First-principles data

PET-OMat-S+D3(BJ) (machine-learned potential) run on InGaSeTe in P3m1, trigonal, shear strain of +2.25% between the [0001] and [11-20] directions finished: energy relative to the unstrained cell = 0.389 meV/atom, shear stress = 0.197 GPa
PET-OMAD-S (machine-learned potential) run on Ge2Sb2Te5 (GST) in P1, triclinic, P1 ordering, 50% unlike pairs finished: energy relative to the Cm order = -2.551 meV/atom
PBE+D3(BJ) run on wurtzite-derived magnesium germanium nitride finished: calculated band gap = 2.62 eV [observed: MgGeN2 (Pna21): band gap 4.28 eV (film, optical transmittance)]
GGA-PBE run on CdZn2Te3 in C2221, orthorhombic, +0.75% (100) biaxial strain finished: volume = 31.8 Å³/atom
vdW-DF-C09 run on SnCdO2 in P4mm, tetragonal finished: volume = 16.2 Å³/atom
GGA-PBE run on Cs3CoBr5 in I4/mcm, tetragonal, -1% (001) biaxial strain (remark: doubtful) finished: calculated band gap = 0.84 eV
vdW-DF-C09 run on HfWTi2O8 in Pm, monoclinic, -0.5% (001) biaxial strain finished: volume = 11.1 Å³/atom
PET-OMAD-S (machine-learned potential) run on Sn5Sb in Cm, monoclinic finished: bulk modulus = 53 GPa
GGA-PBE run on OsRuAs4 in P2/m, monoclinic finished: lattice constant a = 5.478 Å, lattice constant b = 3.030 Å, lattice constant c = 6.246 Å, density = 9.466 g/cm³, mean distance to the nearest neighbour = 2.465 Å, β of the conventional cell = 90.07 °
LDA run on InGaAs2 in Cm, monoclinic finished: formation energy = -0.24 eV/atom
GFN1-xTB (tight binding) run on Ga5AlPAs5 in P3m1, trigonal, uniaxial [1-100] strain of +1.5% finished: energy relative to the unstrained cell = 1.275 meV/atom, uniaxial stress, positive in tension = 1.201 GPa
LDA run on PF4I in P4/nmm, tetragonal finished: volume = 17.3 Å³/atom
GGA-PBE run on VWN2 in Imm2, orthorhombic finished: density of states within about 0.2 eV of the Fermi level = 0.524 states/eV per atom, mean Fermi velocity = 3.869 10⁵ m/s
GGA-PBEsol run on NaAuO in Cmme, orthorhombic (remark: without LO-TO splitting) finished: highest zone-center phonon = 639 cm-1
r²SCAN run on Co2Pt3Si10 in I4/mmm, tetragonal, +1.2% (001) biaxial strain finished: strain normal to the (001) plane = -1.456 %
MACE-MPA-0 (machine-learned potential) run on cubic perovskite lithium niobate finished: volume = 12.7 Å³/atom [observed: LiNbO3 (R3c): volume 10.62 Å³/atom (293 K, diffraction)]
r²SCAN run on TiSiC2 in R3m, rhombohedral finished: calculated band gap = 1.55 eV
vdW-DF run on KAgCl2 (potassium dichloroargentate) in P4/mmm, tetragonal finished: volume = 28.4 Å³/atom
PBE+D3(BJ) run on VWS2Se2 in P-6m2, hexagonal finished: density of states within about 0.2 eV of the Fermi level = 0.421 states/eV per atom, spin polarisation near the Fermi level = -44.01 %, largest spin moment on one atom = 0.644 μB
GGA-PBEsol run on rhombohedral aluminum carbide in R-3m, rhombohedral finished: hole mass (harmonic mean over directions) = 0.710 m_e
r²SCAN run on In6PAs5 in Cm, monoclinic, -3% (100) biaxial strain finished: lattice constant a = 19.23 Å, lattice constant b = 4.170 Å, lattice constant c = 8.341 Å, density = 5.568 g/cm³, mean distance to the nearest neighbour = 2.593 Å, shortest distance from As to its first shell of neighbours = 2.608 Å
HSE06 run on Mg2SSe in R3m, rhombohedral finished: calculated band gap = 3.76 eV
GGA-PBEsol run on ScGa2Al3N6 in C2/m, monoclinic (remark: doubtful) finished: electron effective mass = 0.63 m_e
LDA run on HgPbSe2 in P3m1, trigonal finished: volume = 32.3 Å³/atom
GGA-PBEsol run on Ga5BN6 in R3, rhombohedral finished: volume = 10.3 Å³/atom
r²SCAN+rVV10 run on Mo4SSe3Te4 in Pm, monoclinic (remark: doubtful) finished: electron effective mass = 0.70 m_e
GGA-PBE run on ZrTiN2 in P4/mmm, tetragonal (remark: without LO-TO splitting) finished: highest zone-center phonon = 552 cm-1
GGA-PBE run on NiCu2Zn in P4/mmm, tetragonal finished: lattice constant a = 3.598 Å, lattice constant c = 3.699 Å, density = 8.711 g/cm³, mean distance to the nearest neighbour = 2.544 Å [observed: a = 3.635, c = 3.635 Å]
GGA-PBEsol run on Sn2CGe in Pmn21 finished: volume = 21.4 Å³/atom
r²SCAN+D4 run on Sb2Te3 in R-3m finished: volume = 33.0 Å³/atom [observed: volume 31.97 Å³/atom (302 K, diffraction)]
PET-OMat-S (machine-learned potential) run on MoGeSi in I4mm, tetragonal, +2.4% (001) biaxial strain, out-of-plane dimension fixed finished: energy relative to the unstrained cell = 21.68 meV/atom, mean in-plane stress, positive in tension = 9.501 GPa
PBE+U run on K2Fe2Ge2O7 in Cm, monoclinic finished: largest spin moment on one atom = 3.750 μB